Calculated properties

r2SCAN run on WBaO₃F₂ (P2₁) finished: theoretical density = 5.86 g/cm3, energy relative to the most stable decomposition products = 30 meV/atom, atomization energy per atom = 6.00 eV atom⁻¹
G0W0@r2SCAN run on Bi2In2Te5 (P-3m1) finished: G0W0 electron lifetime at 2 eV = 6.1 fs, G0W0 electron inelastic mean free path at 2 eV = 2.4 nm, G0W0 electron inelastic mean free path at 5 eV = 1.3 nm, τ_h at 2 eV (G₀W₀) = 8.8 fs, hole λ_inel (2 eV, G₀W₀) = 4.4 nm
phonons at Γ and the response to a field (r2SCAN) run on Cu3TaTe4 (P-43m), temperature: 900, bands: hse06, carriers: electrons, doping: 19 finished: ε_s (AMSET input) = 8.8, effective POP energy = 17 meV
r2SCAN run on ZnAl2SnSb4 (I-42m), (110) surface finished: surface formation energy = 0.60 J/m2
r2SCAN+U run on KLaMn2O6 (Fm-3m) finished: shear modulus of elasticity = 127 GPa, Young modulus = 313 GPa
HSE06 run on IrAsS (Pbca) finished: theoretical E_g (direct) = 2.56 eV, theoretical SOC-corrected band gap = 2.44 eV
r2SCAN run on TaAg₃S₄ (P4̄3m) finished: bulk modulus K = 24 GPa
r2SCAN with the gap of HSE06, with independent particles run on InN (Pbam) finished: extinction coefficient k of the film at 193 nm = 1.21, 193 nm refractive index (RI) of the film = 2.04
r2SCAN run on Ni₃Fe₃Mn₂ (Pmm2) finished: bulk modulus K = 161 GPa
r2SCAN+rVV10 run on ordered Ba₂AuAs₀.₂₅P₀.₇₅ (Pm3̄m) finished: mean atomic volume = 30.2 A^3/atom
r2SCAN+rVV10 run on praseodymium oxysulfide (Pr₂O₂S) (P3̄m1) finished: pressure coefficient of the mean refractive index = 2.83 10⁻³ per GPa, highest photoelastic stress coefficient = 7.79 per TPa, maximum M_2 (longitudinal acoustic mode) = 2.27 10⁻¹⁵ s³/kg, maximum Brillouin figure of merit n⁷p²/(ρv) = 164 10⁻⁹ m² s/kg
r2SCAN run on Na₄SrC₃N₆ (Im3̄m), (310) slab (remark: may be polar) finished: surface formation energy = 0.74 J/m2
r2SCANh run on OsCoRe₃ (P2₁/m) (remark: the magnetic order is undecided) finished: net magnetization = 0.24 μB per atom
r2SCAN run on Hf₂CN₄ (P3̄m1) finished: shear modulus of elasticity = 31 GPa, Young modulus = 89 GPa
r2SCAN+U run on InFeO₃ (Pnma), (120) slab finished: surface formation energy = 1.39 J/m2
r2SCAN run on Bi₃Al₂GaInAs (Cm) finished: bulk modulus K = 46 GPa
Boltzmann transport at a constant relaxation time (r2SCAN's bands fitted to HSE06's, with spin-orbit coupling) run on MoSiSe₄ (P3̄m1), temperature: 300, bands: hse06, doping: 20 finished: Seebeck coefficient at room temperature and an electron concentration of 10²⁰ cm⁻³ in the constant relaxation time approximation = -102 μV K⁻¹, transport effective mass of electrons for n = 10²⁰ cm⁻³ at room temperature = 0.38 m_0, n-type Fermi surface complexity factor N_v*K* at 10²⁰ cm⁻³ and 300 K = 3.0, peak thermoelectric power factor (PF) for electrons at room temperature with a constant relaxation time of 10 fs = 9.0 μW/(cm K²), maximum n-type power factor along the best axis at room temperature (τ = 10 fs) = 13.5 μW/(cm K²), thermoelectric power factor (PF) anisotropy ratio, best/worst axis, with electron doping optimized for the best axis (T = 300 K) = 1000
HSE06 run on Ti₄Au₃Li₅O₁₂ (C2/m) finished: net magnetization = 0.00 μB per atom
r2SCAN run on HgZnSe2 (P4122) finished: heat of formation = -0.47 eV atom⁻¹
r2SCAN0 run on Cs2HfF6 (P-3m1) finished: theoretical bandgap energy = 10.88 eV
optB86b-vdW run on IrLi₃ (Fm3̄m) finished: net magnetization = 0.00 μB per atom
r2SCAN run on Bi₆PbO₁₂ (P1), (111) slab finished: surface formation energy = 0.47 J/m2
the Boltzmann equation for a metal (on r2SCAN's electron-phonon coupling, with PBEsol's spin-orbit correction) run on Ti2TaVC4 (I-4m2), spin-orbit: if heavy finished: phonon-limited electrical resistivity at room temperature = 46.22 μΩ-cm, r2SCAN electron-phonon resistivity at room temperature in the lowest-resistivity direction, including any SOC correction = 43.06 μΩ-cm, r2SCAN electrical resistivity anisotropy ratio (max/min, including any SOC correction) = 1.26, conduction-electron mean free path at room temperature calculated with r2SCAN plus any correction for spin-orbit interaction = 3.4 nm, Drude relaxation time at room temperature (r2SCAN, with any spin-orbit correction) = 4.5 fs, 300 K resistivity of 8-nm-wide square nanowires from r2SCAN, corrected for spin-orbit interaction where applicable = 51.0 μΩ-cm
r2SCAN run on SrSiTeO6 (P312) (remark: without LO-TO splitting) finished: highest-frequency Γ mode without LO–TO splitting = 759 cm⁻¹
r2SCAN run on Hg₂La (P6/mmm) finished: mean atomic volume = 26.5 A^3/atom; vs experiment: volume = 25.83 Å³/atom (diffraction)
r2SCAN run on Bi₂AlRh₃ (P6̄2m) finished: heat of formation = -0.16 eV atom⁻¹
r2SCAN run on SrCa4SnSi2O8I4 (P1) finished: net magnetization = 0.00 μB per atom
r2SCAN run on Sn₂FeGeS₄ (P1) finished: mean atomic volume = 20.7 A^3/atom
r2SCAN+rVV10 run on Na₃SbTe₃ (R3c) finished: shear modulus of elasticity = 10 GPa, Young modulus = 25 GPa
r2SCAN+rVV10 run on Ta3N4 (I-4m2) finished: bulk modulus K = 323 GPa
a learned potential, on a structure that the potential relaxed and DFT didn't run on AlK₅O₄ (Pbca) finished: V_MLIP (MLIP-relaxed geometry, not DFT-relaxed) = 18.15 A^3/atom, ΔE_f with both energy and relaxation from an ML potential instead of DFT = -1.906 eV atom⁻¹, ML-potential decomposition energy (negative if stable, structure relaxed by the potential and not by DFT) = 51 meV/atom
PBEsol run on ZnLa₂Sb₄ (P4̄m2) finished: theoretical density = 7.16 g/cm3, energy relative to the most stable decomposition products = -41 meV/atom, density of states at the Fermi energy = 0.36 per eV per atom